DFT results

1. hexagonal Cs3PoSe (P-6, hexagonal), As incorporated on the Po sublattice (As_Po) (site 2 of 2), 1 in 6: LDA (remark: doubtful: it includes the strain energy of another functional's geometry) energy of substitution 2.45 eV
2. orthorhombic Rh5GaS8 (F222, orthorhombic), N incorporated on the S sublattice (N_S) (next to 1 Ga and 3 Rh), 1 in 16: GGA-PBEsol density of states within about 0.4 eV of the Fermi energy 0.437 states/eV per atom
3. tetragonal NaS (I4/mmm, tetragonal): vdW-DF3-opt1 volume 28.5 A^3/atom; vs measured: NaS (R-3m): volume 26.23 Å³/atom (diffraction)
4. orthorhombic Fe2Ni3Al3 (Amm2, orthorhombic): HISS theoretical energy gap 0.00 eV
5. monoclinic In5Ga2AsSb6 (Cm, monoclinic): r²SCAN heat of formation -0.23 eV/atom
6. hexagonal HfTiAsP (P6_3mc, hexagonal), Te incorporated on the P sublattice (Te_P), 1 in 8: PET-OMAD-S (machine-learned potential) energy of substitution 2.33 eV
7. orthorhombic Nb6Mo5Co (001) surface (Immm, orthorhombic), 20.2 Å film: PET-OMat-S (machine-learned potential) surface formation energy 2.61 J/m²
8. monoclinic Ga8TeSe3S4 (Pm, monoclinic): r²SCAN+D3(BJ) lattice parameter a 6.412 Å, b-axis length 3.713 Å, cell parameter along the c axis 15.95 Å
9. Sn2TeSe6, neutral Se-on-Sn antisite in a sheet, 27-atom cell: HSE theoretical width of the largest electronic gap close to EF 1.165 eV, theoretical electronic gap between occupied and empty levels 1.165 eV
10. hexagonal HfTiSi (10-10) surface (P-62m, hexagonal), 6.0 Å film: GGA-PBEsol density of states within about 0.2 eV of the Fermi energy 1.433 states/eV per atom
11. monoclinic LaAgSeTe (P2_1/c, monoclinic), I incorporated on the Te sublattice (I_Te), 1 in 8: GGA-PBEsol theoretical width of the largest electronic gap close to EF 0.583 eV, theoretical electronic gap between occupied and empty levels 0.000 eV
12. Au3Cu, (0001) film, about 12 Å thick ({0001} on the underlying hexagonal axes): HSE (remark: doubtful) density of states within about 0.2 eV of the Fermi energy 0.247 states/eV per atom